r2SCAN meta-GGA run on Y6Si2PTe3 (No. 12), +1% biaxial strain in the (001) plane finished: volume = 27.3 Å³ per atom
PET-OMat-S (machine-learned potential) run on Ti2VRuN4 (No. 187) finished: volume = 9.6 Å³ per atom
r2SCAN meta-GGA run on TaTiMn4B2 (No. 38) (remark: doubtful) finished: volume = 11.6 Å³ per atom
HSE06 hybrid DFT run on LuLiSn2 (P4/nmm) finished: volume = 22.8 Å³ per atom
r2SCAN meta-GGA run on FeSi (iron monosilicide) (No. 221), +0.5% biaxial strain in the (111) plane finished: volume = 10.2 Å³ per atom
PET-OMAD-S (machine-learned potential) run on ScTa5 (Cmmm), at 1 GPa finished: volume = 18.0 Å³ per atom
SevenNet-l3i5 (machine-learned potential) run on RuPtNi4Si6 (No. 25) (remark: doubtful: it relaxed to a cell whose proportions differ from the given one's by over 8%) finished: volume = 12.2 Å³ per atom
PET-OMat-S (machine-learned potential) run on L12 PtNi3, +1.5% uniaxial strain along [110] finished: volume = 12.2 Å³ per atom
r2SCAN meta-GGA run on W3MoO12 (I4mm), -1% biaxial strain in the (110) plane finished: volume = 13.9 Å³ per atom
Stillinger-Weber (force field) run on Hg3Zn3Se4Te2 (No. 8) finished: volume = 27.2 Å³ per atom
PET-OMat-S (machine-learned potential) run on K2GeClBr5 (No. 107) finished: volume = 32.7 Å³ per atom
GFN1-xTB (tight binding) run on monoclinic gallium(III) oxide finished: volume = 11.2 Å³ per atom; vs measured: volume 10.44 Å³/atom (273 K, diffraction)
HSE06 hybrid DFT run on Ni4In3Sn3Sb2 (No. 160) finished: volume = 19.8 Å³ per atom
rev-vdW-DF2 run on FeGeO2 (No. 8) finished: volume = 12.0 Å³ per atom
rigid-ion Morse (force field) run on BaCaAl4O8 (Pm), -2.25% biaxial strain in the (100) plane finished: volume = 10.8 Å³ per atom
DFT (PBEsol) run on BaAg2SiTeS2Se (P1) finished: volume = 24.8 Å³ per atom
DFT (PBEsol) run on Cd3Sn2Se2Te3 (No. 12), -1.5% biaxial strain in the (001) plane finished: volume = 26.2 Å³ per atom
HSE06 hybrid DFT run on RhPt2Cu4Ni (No. 139) finished: volume = 12.9 Å³ per atom
PET-OMAD-S (machine-learned potential) run on Pt7Cu (Fm-3m) finished: volume = 14.6 Å³ per atom; vs measured: volume 14.77 Å³/atom (diffraction)
HSE06 hybrid DFT run on Pd2CoNiSb8 (P-1), -0.75% biaxial strain in the (001) plane finished: volume = 21.1 Å³ per atom
HSE06+D3 run on Sb2AsS2 (No. 12), +1.5% biaxial strain in the (100) plane finished: volume = 24.6 Å³ per atom; vs measured: unstrained Sb2AsS2 (C2/m): volume 24.04 Å³/atom (diffraction)
DFT (PBEsol) run on NbWCo8 (No. 83) finished: volume = 11.3 Å³ per atom
PET-OMAD-S (machine-learned potential) run on Sc4PdCu2Ga (No. 166) finished: volume = 17.2 Å³ per atom
DFT (PBEsol) run on LaFeSe3 (No. 62) finished: volume = 21.4 Å³ per atom